compound, symmetry, theory, volume [Å³/atom], experiment
Li2Cu3(SeO3)2(SeO4)2, C2/c, r2SCAN+U, 12.8, -
C2H7N7O, "P21/c, monoclinic", r2SCAN+rVV10, 8.3, -
K2TlBi, "Pbcm, orthorhombic", r2SCAN+rVV10, 37.5, -
Ba3CoTc2O9, "C2/m, monoclinic", r2SCAN+U, 13.1, -
LaNiO3, "I4/mcm, tetragonal", r2SCAN+U, 11.3, LaNiO3 (R-3c): volume 11.25 Å³/atom (diffraction)
Au2AlTe3, Cc, r2SCAN+rVV10, 29.6, -
Rb2CoBeH6, P-3m1, r2SCAN meta-GGA, 12.7, -
TiPt7, "I4/mmm, tetragonal", r2SCAN meta-GGA, 15.2, -
ScFe2In, "Pmma, orthorhombic", r2SCAN meta-GGA, 17.1, -
PbCd2CoF8, "P2/m, monoclinic", r2SCAN+U, 13.4, -
Sr2LaAl9, "R-3m, rhombohedral", r2SCAN meta-GGA, 21.6, -
NpCu4Al8, I4/mmm, r2SCAN meta-GGA, 15.0, -
CaRhBi3, "Amm2, orthorhombic", r2SCAN+rVV10, 27.3, -
Zr4FeRu3, "P4/mmm, tetragonal", r2SCAN meta-GGA, 17.1, -
Sr4GaMoO8, "Cmmm, orthorhombic", r2SCAN+U, 13.8, -
ScIn4, "I4/m, tetragonal", r2SCAN meta-GGA, 23.9, -